1. monoclinic NaSc2AgO4 (C2/m): DFT-LDA mh* (harmonic average over directions) 1.856 m_0
2. beta-silicon nitride (P63/m), Ge atom occupying a Si lattice site, 1 in 12: GFN1-xTB (tight binding) calculated widest gap in the density of states around EF 4.190 eV, calculated E_LUMO − E_HOMO 4.190 eV [experiment: undoped Si3N4 (amorphous): band gap = 5.0 eV (298 K)]
3. rhombohedral Li3Ga2 (R-3m), (0001) slab, 4.6 Å film: r2SCAN meta-GGA electronic density of states near the Fermi level (within about 0.2 eV) 0.545 states/eV per atom
4. triclinic ScInGeSiO7 (P1): DFT (PBEsol) conduction-band effective mass 0.43 m_0
5. Zr2TiN3 (Immm): SCAN electronic density of states near the Fermi level (within about 0.4 eV) 0.376 states/eV per atom
6. Cd3MgZn2Te6 (P31m): DFT (PBEsol) calculated bandgap energy 1.06 eV
7. Ga2TeSe (R3m), sheet, 2 layers: HSE06@PBE calculated bandgap energy 1.63 eV [experiment: GaTe0.5Se0.5 (alloy, monoclinic, C2/m): band gap = 1.8 eV (nanostructure, photoluminescence)]
8. wurtzite aluminum phosphide, (10-10) slab, 13.4 Å film: PBE0@PBE calculated bandgap energy 3.15 eV [experiment: bulk AlP (F-43m): band gap = 2.5 eV (300 K)]
9. monoclinic Hf2CoNiPt2Si4 (Cm): DFT (PBE) (remark: doubtful: it includes the strain energy of another functional's geometry) ΔEf -0.74 eV/atom
10. In2GaSb3 (I-4m2): r2SCAN meta-GGA (remark: doubtful: it includes the strain energy of another functional's geometry) ΔEf -0.21 eV/atom
11. δ-Pd2Al3, Cd atom occupying an Al lattice site (6-fold site), 1 in 18: DFT-LDA electronic density of states near the Fermi level (within about 0.4 eV) 0.265 states/eV per atom
12. cubic LiAg3 (Pm-3m): DFT (PBEsol) electronic density of states near the Fermi level (within about 0.4 eV) 0.279 states/eV per atom, free-carrier plasma energy averaged over all directions 8.011 eV, ⟨ρλ⟩ (orientational average) 9.157 10⁻¹⁶ Ω m²